r2SCAN+rVV10 run on Te7O12F4 in P1 finished: volume = 14.9 Å3/atom
r2SCAN meta-GGA run on CsF in P6_3/mmc, #194 finished: ω_max(Γ) without LO-TO splitting = 235 1/cm, position of the strongest Raman peak between 120 and 400 cm⁻¹ = 132 1/cm, Raman efficiency of the most intense line between 120 and 400 cm⁻¹ = 14.6 10⁻⁹ per cm and steradian, total Raman scattering efficiency in the 120–400 cm⁻¹ range (excluding LO modes) = 14.6 10⁻⁹ per cm and steradian, integrated intensity of the strongest Raman peak between 120 and 400 cm⁻¹ relative to the whole spectrum = 100 % [experimental value: CsF (Fm-3m): highest zone-centre phonon 127 cm⁻¹ (film, far-infrared transmission)]
r2SCAN meta-GGA run on Al5ZnTi2 in I4/mmm, #139 finished: r2SCAN square-wire resistivity ρ (w = 8 nm, T = 300 K) = 26.7 μΩ·cm, electronic thermal conductivity at room temperature = 65 W/mK
r2SCAN meta-GGA run on TlNiTiTe3 in P21/m finished: average screening-induced shift of the tellurium 3d5/2 level = 0.40 eV
r2SCAN meta-GGA run on BaGa2SiSe6 in P1 finished: volume = 26.9 Å3/atom
isotropic Eliashberg theory in PBEsol run on Tl3Ba in P6_3/mmc, #194 finished: superconducting transition temperature from isotropic Eliashberg theory = 2.0 K
r2SCAN meta-GGA run on Mg3MoN4 in Pmn21 finished: volume = 12.8 Å3/atom
r2SCAN+D4 run on ZrPI in Pmmn, #59 finished: minimum energy spacing between the highest and second-highest valence bands near the band edge = 0.26 eV, minimum eigenvalue of the hole effective-mass tensor = 0.10 m_0, hole effective mass in the heaviest direction = 0.98 m_0, energy separation to the next band at the valence band maximum = 0.31 eV, mean in-plane effective mass of electrons me* = 0.57 m_0